r2SCAN0 gives HfSnGe$_{2}$O$_{8}$ (Cmmm) a computed smallest direct gap of 4.889 eV.
r2SCAN gives SrLiSF (P4/nmm) a computed smallest direct gap of 4.209 eV.
LDA gives Ga$_{2}$B$_{4}$N$_{3}$P$_{3}$ (C222) (constrained to the Al$_{2}$B$_{4}$N$_{3}$P$_{3}$ lattice) (remark: doubtful: the gap is so narrow that the bands may be crossed or inverted) a computed smallest direct gap of 0.447 eV.
r2SCAN gives RaAuSeF (P4/nmm) a computed smallest direct gap of 0.599 eV.
LDA predicts that chalcopyrite ZnGeN$_{2}$ ((001) biaxial strain, ε = -1%) has a computed smallest direct gap of 1.922 eV. Experiment gives ZnGeN2 (Pna21) a band gap of 3.4 eV (vapor-liquid-solid grown, photoluminescence).
r2SCAN50 predicts that InGa$_{5}$As$_{3}$Sb$_{3}$ (P3m1) has a computed smallest direct gap of 2.370 eV.
HSE06 predicts that KCs$_{2}$F$_{3}$ (I4/mmm) has a computed smallest direct gap of 4.650 eV.
HSE06 gives Ba$_{2}$CaWO$_{6}$ (C2/m) (uniaxial strain ∥ [001]: +2%, transverse dimensions constant) a computed smallest direct gap of 4.326 eV. Experimentally, unstrained Ba2CaWO6 (I4/m) has a band gap of 3.6 eV (powder, diffuse reflectance).
r2SCAN predicts that BeS (P42/mnm) (+3% biaxial strain in the (001) plane) has a computed smallest direct gap of 4.568 eV.
GLLB-SC predicts that 2H-GaP ((10$\bar{1}$0) biaxial strain, ε = +1.2%) has a computed smallest direct gap of 2.232 eV. When GaP (wurtzite, P63mc) is measured, the band gap is 2.13 eV (nanostructure, 4 K).
r2SCAN+rVV10 predicts that CaBi$_{2}$O$_{6}$ (P$\bar{3}$1m) ((0001) biaxial strain, ε = +0.5%) has a computed smallest direct gap of 1.911 eV.
HSE06 predicts that Sr2Ca4TeSe5 (C2) (+1.12% shear strain between [100] and [010]) has a computed smallest direct gap of 3.385 eV, an energy relative to the unstrained cell of 0.335 meV/atom and a shear stress of 0.333 GPa.
TASK predicts that CaAgAs (F$\bar{4}$3m) has a computed smallest direct gap of 0.680 eV.
LDA gives Ga$_{3}$Al$_{2}$As$_{5}$ (I$\bar{4}$m2) (constrained to the Ga$_{3}$Al$_{2}$P$_{5}$ lattice) a computed smallest direct gap of 1.289 eV. Experiment gives Al0.40Ga0.60As (alloy, F-43m) a band gap of 1.92 eV (film, 296 K, band-edge photoluminescence peak energy, composition by AES).
r2SCAN+D3(BJ) predicts that TaSe2H (R3m) has a computed smallest direct gap of 2.262 eV.
rev-vdW-DF2 gives C$_{4}$O$_{6}$ (P2$_{1}$/c) (at p = 4 GPa) a computed smallest direct gap of 3.796 eV.
PBEsol predicts that Hg3Zn4Se7 (R3) has a computed smallest direct gap of 0.151 eV.
r2SCAN+rVV10 gives Ge$_{2}$BiSbSe$_{5}$ (R3m) (remark: doubtful: the gap is so narrow that the bands may be crossed or inverted) a computed smallest direct gap of 0.261 eV.
HSE06 gives MgC$_{2}$ (P4$_{2}$/mnm) a computed smallest direct gap of 3.948 eV.
DSH predicts that Li$_{2}$Ba$_{2}$ZrS$_{5}$ (C2/m) ((001) biaxial strain, ε = -1%) has a computed smallest direct gap of 2.784 eV.
DD-r2SCANH predicts that Fr$_{2}$NbOF$_{5}$ (I4mm) has a computed smallest direct gap of 9.249 eV.
B3PW91 predicts that Na$_{2}$ScInCl$_{6}$ (R3) has a computed smallest direct gap of 4.373 eV.
mTASK gives Bi5SbWO12 (P1) (+4.5% biaxial strain in the (010) plane) a computed smallest direct gap of 3.477 eV.
HSE06 gives BaCaO2 (P63/mmc, #194) a computed smallest direct gap of 4.562 eV, a hole mass (harmonic mean over directions) of 0.838 m_e, a shear modulus (Hill average) of 48.37 GPa, a Young's modulus (Hill average) of 123.2 GPa, an elastic constant C11 of 153.7 GPa and an elastic constant C12 of 65.63 GPa.